Calculated properties

We ran PET-OMAD-S (machine-learned potential) on Ti8V2C3N3 in P3m1 and found that its C44 is 39.03 GPa and its highest zone-center phonon frequency of the computed cell is 672.6 cm-1. When the (110) surface of GaP (F-43m) is measured, the surface energy is 1.9 J/m² (zinc-blende, (110) face). When the (1 1 0) surface of gallium phosphide GaP (9.6 Å film) is calculated with DFT (LDA) (remark: doubtful: it includes the strain energy of another functional's geometry), the E_surf is 1.0 J m-2. We ran DFT (LDA) on the (0 1 0) surface of cadmium mercury zinc sulfide CdHgZnS3 in Imm2 (4.0 Å film) and found that its average nearest-neighbor distance is 2.331 Å, its film thickness t from the outermost nuclear positions is 3.022 Å and its smallest interatomic separation is 2.217 Å. We ran hybrid DFT (HSE06) on a sheet of HfSSe and found that its ionisation energy is 6.1 eV. We ran DFT (PBE) on the (1 0 0) surface of cadmium manganese sulfide CdMnS2 in Pmn2_1 (8.2 Å film) and found that its maximum local spin moment is 4.069 μ_B. When ordered Hf0.4Zr0.6N in R-3m is calculated with r2SCAN+rVV10, the D(E) averaged from about 0.4 eV below to about 0.4 eV above EF is 0.306 states/eV per atom. When Mg2HgZn2Te5 in R3m is calculated with DFT (PBE), the ΔEf is -0.5 eV/atom. We ran DFT (PBE) on the ordered Mg2Si0.5Ge0.5 (11-20) surface in R-3m (6.8 Å film) and found that its work function φ is 4.1 eV. When a sheet of MgP2TiS6 in C2 (2 layers) is calculated with PBE+D3(BJ) (remark: not the ground state), the magnetic moment is 0.2 Bohr magnetons per atom. When a two-dimensional (2D) nanosheet of ordered In0.5Ga0.5S in R3m (3 layers) is calculated with rev-vdW-DF2, the cleavage energy is 0.3 J m-2. We ran DFT (PBE) on the (11-20) surface of PtSeTe in P3m1 (5.9 Å film) and found that its D(E) averaged from about 0.2 eV below to about 0.2 eV above EF is 0.422 states/eV per atom. When the (100) surface of RuNiAl3 in I4mm (7.6 Å film) is calculated with DFT (PBE), the D(E) averaged from about 0.2 eV below to about 0.2 eV above EF is 0.506 states/eV per atom. When the Ba-Fe-Al compound BaFe2Al9 in P6/mmm is calculated with DFT (r2SCAN) (remark: doubtful), the D(E) averaged from about 0.4 eV below to about 0.4 eV above EF is 0.498 states/eV per atom. We ran hybrid DFT (HSE06) on a two-dimensional (2D) nanosheet of ordered VCl1.5Br1.5 (remark: doubtful: the cells may differ in a second way, such as a distortion that only some of them made, so their differences needn't come from the stated change) and found that its calculated widest band gap in the vicinity of the Fermi level is 1.556 eV and its calculated occupied-unoccupied gap is 1.542 eV. When YScIn2N4 in C2/m is calculated with DFT (PBEsol), the a is 10.69 Å, the b is 3.328 Å, the length of lattice vector c is 5.783 Å, the ρ is 6.886 g/cc, the average nearest-neighbor distance is 2.290 Å and the β angle of the conventional unit cell is 100.2 °. When a neutral vacant lead site (VPb) (site 2 of 2) in lead tin sulfide Pb3Sn2S5 in C2/m (30-atom cell, from the pure elements) is calculated with DFT (PBEsol) (remark: doubtful), the formation energy is 1.1 eV. We ran PBE+D3(BJ) on Pb2SnBr2I4 in P3m1 and found that its a is 4.484 Å and its length of lattice vector c is 20.21 Å. When the Pb2SnSeTe2 (1 0 0) surface in Imm2 (8.9 Å film) is calculated with revTPSS (remark: doubtful: it includes the strain energy of another functional's geometry), the E_surf is 0.3 J m-2. We ran DFT (LDA) on the titanium molybdenum telluride TiMo3Te8 in Pm and found that its D(E) averaged from about 0.4 eV below to about 0.4 eV above EF is 0.445 states/eV per atom. We ran DFT (r2SCAN) on Ag2Cr3Se4S2Te in P3 (remark: doubtful: it includes the strain energy of another functional's geometry) and found that its mixing energy relative to Ag2Cr3S6Te and Ag2Cr3Se6Te in the P-62m structure is -4.879 meV atom⁻¹. We ran hybrid DFT (HSE06) on the sodium lithium hafnium oxide Na5Li3HfO6 in R3 (remark: doubtful: it includes the strain energy of another functional's geometry) and found that its mixing energy relative to Li8HfO6 and Na8HfO6 in the R-3 structure is 6.688 meV atom⁻¹. Measurements on AgCrS2 (R3m) find an ordered moment of 2.66 μB (for Cr, at 1.5 K, by neutron diffraction, on a powder). We ran DFT (LDA) on the silver chromium sulfide AgCrS2 in R3m and found that its maximum local spin moment is 3.189 μ_B. We ran DFT (LDA) on a (010) film of Ti2SiGe (about 7 Å thick (on the ordered crystal's own axes), with Pd for the outermost Ge) and found that its calculated band gap is 0.0 eV. We ran DFT (r2SCAN) on B2 LiPd and found that its D(E) averaged from about 0.4 eV below to about 0.4 eV above EF is 0.298 states/eV per atom. We ran SevenNet-0 (machine-learned potential) on the indium gallium antimonide In2GaSb3 in P3m1 and found that its Voigt–Reuss–Hill shear modulus is 12.70 GPa, its Young's modulus (Voigt–Reuss–Hill average) is 34.16 GPa, its C11 is 53.87 GPa, its C12 is 28.41 GPa, its C13 is 27.06 GPa and its C33 is 58.14 GPa. When the (1 0 1) surface of copper oxide CuO in P4_2/mmc (5.0 Å film) is calculated with DFT (PBEsol), the D(E) averaged from about 0.2 eV below to about 0.2 eV above EF is 0.630 states/eV per atom. When Pt8GeSi7 in Pm is calculated with LDA (VWN), the D(E) averaged from about 0.4 eV below to about 0.4 eV above EF is 0.256 states/eV per atom. We ran DFT (PBEsol) on the (1 1 0) surface of Mn-Fe-Ni compound MnFe2Ni3 in Pmmm (8.1 Å film) and found that its electron spin polarization in an energy window around EF is -33.11 % and its maximum local spin moment is 3.551 μ_B. When the (10-10) surface of HgSe in P3221 (4.9 Å film) is calculated with HSE06@PBE, the E_vac − E_CBM is 4.2 eV. We ran DFT (LDA) on ordered SnSe0.25Te0.75 in C2/m and found that its calculated occupied-unoccupied gap is 0.000 eV. We ran SevenNet-l3i5 (machine-learned potential) on Fe3Rh3SiGe2 in P-6 and found that its bulk modulus B0 is 169 GPa. When Hf2Ta3C5 in R-3m is calculated with DFT (PBEsol), the D(E) averaged from about 0.4 eV below to about 0.4 eV above EF is 0.268 states/eV per atom.